Calculations on orthorhombic BaHgS₂ (space group Pmc2₁) (using the r2SCAN-rVV10 relaxed structure) with G0W0 and the Wannier-Mott model, for the lowest exciton, which may be dark or indirect (remark: with the binding by the Wannier–Mott model) yield a calculated optical gap of 2.12 eV.
Calculations on L12-ordered CrPt₃ with optB88-vdW yield a net magnetic moment μ of 0.68 μB per atom. Experimentally, it has a saturation moment per atom of 0.63 μB (spontaneous magnetization).
Calculations on V5Ge3 (space group I4/mcm) with MS2 yield a local spin moment on V of 0.53 μB.
Calculations on tetragonal B₄Y (space group P4/mbm) with rev-vdW-DF2 yield a ΔHf of -0.62 eV/atom. Experimentally, it has a formation enthalpy of -261.7 kJ/mol, or -0.5425 eV/atom (UB4 type, 298 K, reaction calorimetry with Pt).
With r2SCAN meta-GGA, we obtain for Bi12SiO20 (space group I23) a ΔHf of -1.47 eV/atom.
With DFT (PBE), we obtain for FeOCl (space group Pmmn) an atomic volume of 18.4 Å3/atom. Measurements on FeOCl (Pmmn) find a volume of 16.47 Å³/atom (diffraction).
Calculations on cubic Laves phase PrPt₂ with PBE0 yield an atomic volume of 19.6 Å3/atom. Experiment gives it a volume of 19.09 Å³/atom (diffraction).
With B3LYP, we obtain for blythite (Mn₅O₁₂Si₃) a ΔHf of -2.46 eV/atom.